{"formula": "Na2BiNbO6", "sg": "R-3, No. 148", "case": "at 2 GPa", "xc": "PBE", "directional harmonic mean hole mass ⟨1/mh*⟩⁻¹ [m₀]": 3.812}
{"formula": "MgPbHfTiO6", "sg": "F-43m, No. 216", "xc": "PBEsol+U", "remark": "doubtful", "directional harmonic mean hole mass ⟨1/mh*⟩⁻¹ [m₀]": 1.596}
{"formula": "ScInN2", "sg": "P3m1, No. 156", "xc": "PW91", "remark": "doubtful", "directional harmonic mean hole mass ⟨1/mh*⟩⁻¹ [m₀]": 0.559}
{"formula": "RbSbO2", "sg": "C2/c, No. 15", "case": "lattice parameters set to CsSbO2 values", "xc": "PBEsol", "remark": "doubtful", "directional harmonic mean hole mass ⟨1/mh*⟩⁻¹ [m₀]": 2.758}
{"formula": "CdZnS2", "sg": "P3m1, No. 156", "case": "+1.5% (0001) biaxial strain", "xc": "PBEsol", "directional harmonic mean hole mass ⟨1/mh*⟩⁻¹ [m₀]": 0.365}
{"formula": "monoclinic InSe", "sg": "C2/m, No. 12", "xc": "rev-vdW-DF2", "directional harmonic mean hole mass ⟨1/mh*⟩⁻¹ [m₀]": 0.240, "observed": "InSe (gamma-rhombohedral, R3m): hole mass = 0.17 m_e (along c, quoted measured value from earlier work)"}
{"formula": "KLaHf2O6", "sg": "Fm-3m, No. 225", "xc": "r²SCAN", "remark": "doubtful", "directional harmonic mean hole mass ⟨1/mh*⟩⁻¹ [m₀]": 1.392}
{"formula": "CdZn4S5", "sg": "R3m, No. 160", "case": "uniaxial strain ∥ [0001]: +2%, transverse dimensions constant", "xc": "PBEsol", "directional harmonic mean hole mass ⟨1/mh*⟩⁻¹ [m₀]": 0.507, "energy relative to the unstrained structure [meV atom⁻¹]": 3.123, "σ (uniaxial, tension positive) [GPa]": 2.722}
{"formula": "thortveitite (Sc2Si2O7)", "sg": "C2/m, No. 12", "case": "+1% (001) biaxial strain", "xc": "PBEsol", "remark": "doubtful", "directional harmonic mean hole mass ⟨1/mh*⟩⁻¹ [m₀]": 2.012}
{"formula": "Zn3SSe2", "sg": "Cmc2_1, No. 36", "case": "-4.5% (100) biaxial strain", "xc": "r²SCAN", "directional harmonic mean hole mass ⟨1/mh*⟩⁻¹ [m₀]": 0.380, "energy relative to the unstrained structure [meV atom⁻¹]": 34.35, "half-trace of the in-plane stress tensor (compression negative) [GPa]": -5.345}
{"formula": "HfGeO4", "sg": "Cmmm", "xc": "PW91", "directional harmonic mean hole mass ⟨1/mh*⟩⁻¹ [m₀]": 1.748}
{"formula": "InAlO3", "sg": "R3c", "case": "+2% biaxial strain in the (0001) plane", "xc": "PBEsol", "directional harmonic mean hole mass ⟨1/mh*⟩⁻¹ [m₀]": 1.997, "energy relative to the unstrained structure [meV atom⁻¹]": 10.93, "half-trace of the in-plane stress tensor (compression negative) [GPa]": 8.671}
{"formula": "KYS2", "sg": "R-3m, No. 166", "case": "under uniaxial strain of +1% in the [11-20] direction", "xc": "r²SCAN", "directional harmonic mean hole mass ⟨1/mh*⟩⁻¹ [m₀]": 0.604, "energy relative to the unstrained structure [meV atom⁻¹]": 0.624, "σ (uniaxial, tension positive) [GPa]": 0.817}
{"formula": "Ba3Sn2", "sg": "P4_32_12, No. 96", "xc": "PBE+D3(BJ)", "directional harmonic mean hole mass ⟨1/mh*⟩⁻¹ [m₀]": 0.878}
{"formula": "ScZnAlO4", "sg": "R3m, No. 160", "xc": "r²SCAN", "remark": "doubtful", "directional harmonic mean hole mass ⟨1/mh*⟩⁻¹ [m₀]": 1.816}
{"formula": "YSc4In2N7", "sg": "Cm", "case": "+1.2% uniaxial strain along [010]", "xc": "PBEsol", "directional harmonic mean hole mass ⟨1/mh*⟩⁻¹ [m₀]": 0.457, "energy relative to the unstrained structure [meV atom⁻¹]": 1.682, "σ (uniaxial, tension positive) [GPa]": 3.864}